Simulation summary

compound  symmetry  system  theory  remark  result  experiment
Fe₂CaBa₃O₉  P-3m1  Ga-on-Fe substitution, substitution level 1/6  DD-PBE0  -  calculated largest gap near E_F 1.184 eV; calculated HOMO-LUMO gap 0.000 eV; M_tot per cell 1 Bohr magnetons; highest spin moment of any atom 2.355 Bohr magnetons  -
Pt₂MnZr  I-4m2  (100) face, 7.8-Å-thick slab  HSE06  doubtful: it includes the strain energy of another functional's geometry  surface energy γ 2.2 J/m^2  -
RhTi₂C  R-3m  (11-20) face, 4.4-Å-thick slab  PBEsol  -  work function 3.9 eV  -
ZrScN₂  P4/mmm  -  r2SCAN  -  cell parameter a 3.213 angstrom; lattice constant c 4.530 angstrom; volumetric mass density 5.830 g/cm³; avg. NN distance r_NN 2.265 angstrom; shortest interatomic distance 2.265 angstrom  -
WNb₃S₈  Cm  Ta-on-Nb substitution (site 3 of 3), substitution level 1/12  rVV10  -  cell parameter a 5.772 angstrom; b 3.332 angstrom; lattice constant c 24.49 angstrom; average distance from the impurity site to the 6 nearest atoms 2.486 angstrom; atomic volume change ΔΩ/Ω_0 0.150 %  -
ordered Ga₀.₄Al₀.₆N  Imm2  Si-on-Ga substitution, substitution level 1/10  SevenNet-l3i5 (machine-learned potential)  -  substitution energy -1.2 eV  -
Ti₂HfN₃  P4/nmm  neutral Ti antisite on the Hf site, 48-atom cell, chemical potentials of the pure elements  MS1  doubtful: it includes the strain energy of another functional's geometry  formation energy -0.1 eV  -
ScYTe₃  P2₁/m  (010) face, 4.2-Å-thick slab  HSE06  -  conduction band minimum below the vacuum level 4.0 eV  -
GaZn₃Ca  I4mm  Hg-on-Ga substitution, substitution level 1/5  LDA  doubtful: it includes the strain energy of another functional's geometry  substitution energy 0.2 eV  -
Cr3Si-type PtMo₃  -  Pd-on-Mo substitution, 8.33% Pd-doped  PBEsol  doubtful  density of states N(E) averaged over approximately E_F ± 0.4 eV 0.849 states/eV per atom  -
Cu₆Sr₂As₅  I4/mmm  -  PET-OMat-S (machine-learned potential)  -  lowest ω_opt(Γ) (< 0 if imaginary) -41.68 cm⁻¹  -
rutile magnesium fluoride  P4₂/mnm  (110) face, 13.1-Å-thick slab  r2SCAN  -  conduction band minimum below the vacuum level 2.4 eV  -
HgDy  Pm-3m  (110) face, 5.2-Å-thick slab  MS0  -  work function 3.1 eV  -
Hf₆N₅  C2/m  (110) face, 4.6-Å-thick slab  HSE06  doubtful: it includes the strain energy of another functional's geometry  surface energy γ 2.3 J/m^2  -
NbSi4C5  P3m1  Bi substituting for Nb, 1 in 7  GFN1-xTB (tight binding)  -  density of states N(E) averaged over approximately E_F ± 0.4 eV 0.289 states/eV per atom  -
IrHf₂  I4/mcm  Ag-on-Ir substitution, 25% Ag-doped  WC  -  density of states N(E) averaged over approximately E_F ± 0.4 eV 1.106 states/eV per atom  -
stannite copper cadmium germanium sulfide  -  -  SG4  -  orientationally averaged effective hole mass (harmonic average) 0.244 m_0  -
ordered RhZn₂Ge₀.₅Si₀.₅  P-6m2  Au-on-Rh substitution (next to 3 Ge and 8 Zn), substitution level 1/8  TM  doubtful: it includes the strain energy of another functional's geometry  substitution energy 1.5 eV  -
InPdZr₆  Pm-3  -  r2SCAN  -  cell parameter a 5.551 angstrom  -
SrAuBi  P63/mmc  neutral Sr vacancy, 24-atom cell, from the pure elements  rMS-RPBEl  -  formation energy 3.2 eV  -
Au2SiTe4  I-42m  (101) surface, 10.4 Å film  r2SCAN+SOC  -  density of states N(E) averaged over approximately E_F ± 0.2 eV 0.622 states/eV per atom  -
Al₃In₃SeSTe₄  Cm  -  HSE06+D3  -  mean atomic volume 32 Å^3/atom  -
SnHf₂S₆  P-31m  atomically thin sheet, 2 monolayers  rVV10  -  ionization energy 6.7 eV  -
Pt₂Sn₂HfS₁₀  P3m1  neutral Cu at an interstitial site, 45-atom cell, chemical potentials of the pure elements  HSE06  doubtful: it includes the strain energy of another functional's geometry  formation energy 0.6 eV  -
Ag5Cu  Cm  (010) surface, 4.2 Å film  HSE06  doubtful  work function 4.3 eV  -
InNaK₂I₄  P2/m  neutral missing K atom (site 1 of 2), 32-atom cell, chemical potentials of the pure elements  PET-OMat-S (machine-learned potential)  -  formation energy 2.6 eV  -
AlZn₂Pd₆La₃  -  (10-10)-oriented film, ~10 Å thick, indexed on the ordered crystal's axes  AM05  -  density of states N(E) averaged over approximately E_F ± 0.2 eV 0.561 states/eV per atom  -
PdY₂Ca  P4/mmm  neutral missing Ca atom, periodic cell with 32 atoms  r2SCAN+rVV10  -  density of states N(E) averaged over approximately E_F ± 0.4 eV 0.964 states/eV per atom  -
Al₂V₅C₃  R-3m  neutral missing C atom (site 1 of 2), periodic cell with 40 atoms  r2SCAN+D3(BJ)-ATM  -  density of states N(E) averaged over approximately E_F ± 0.4 eV 0.523 states/eV per atom  -
ordered ZrSe₀.₅Te₁.₅  P-3m1  atomically thin sheet, 2 monolayers  r2SCAN+D3(BJ)  -  calculated VBM–CBM gap 0.0 eV  -
kesterite copper zinc germanium sulfide  I-4  -  HSE06  -  calculated largest gap near E_F 1.953 eV; calculated HOMO-LUMO gap 1.953 eV  band gap 2.11 eV (10 K, optical transmission)
AuZr₃Hf₃Sb₂  P-62m  -  PET-OMat-S (machine-learned potential)  -  arithmetic mean of the Voigt and Reuss shear moduli 44.87 GPa; VRH-averaged elastic modulus E 119.1 GPa; C11 192.6 GPa; C12 77.95 GPa; C13 102.2 GPa; C33 115.0 GPa  -